Computed values

Task: estimate the PBEsol result for alpha-germanium nitride (+1.2% (11-20) biaxial strain) (remark: doubtful: the cell isn't fully relaxed).
Answer: cell volume per atom 13 A^3/atom

Task: estimate the SevenNet-l3i5 (machine-learned potential) result for ZrFe2Si2 [I4/mmm].
Answer: cell volume per atom 14 A^3/atom

Task: estimate the LDA result for MgAg2PbSe4 [I-42m].
Answer: cell volume per atom 27 A^3/atom

Task: estimate the r2SCAN result for zinc-blende ZnS [F-43m].
Answer: cell volume per atom 20 A^3/atom
Experimentally, ZnS (F-43m) has a volume of 19.84 Å³/atom (diffraction).

Task: estimate the PBEsol result for CoRhPt4Al6 [I4/mmm].
Answer: cell volume per atom 14 A^3/atom

Task: estimate the BLYP result for BaCa3Zn2 [P4mm].
Answer: cell volume per atom 33 A^3/atom

Task: estimate the HSE06 result for CdHg4Se3Te2 [Imm2] (+0.8% biaxial strain in the (001) plane).
Answer: cell volume per atom 32 A^3/atom

Task: estimate the r2SCAN+D3(BJ) result for AcAgOSe [P4/nmm] (+1% (110) biaxial strain).
Answer: cell volume per atom 21 A^3/atom

Task: estimate the PBEsol+D3(BJ) result for Al3Ge [Pm-3m].
Answer: cell volume per atom 16 A^3/atom

Task: estimate the EAM (force field) result for CoMo3 [C2/m].
Answer: cell volume per atom 15 A^3/atom

Q: What does PET-OMAD-S (machine-learned potential) give for V3MoRu2 [P4/mmm]?
A: The cell volume per atom is 13 A^3/atom.

Task: estimate the MS0 result for GaAlNP [Pmc2_1] (at 9 GPa).
Answer: cell volume per atom 14 A^3/atom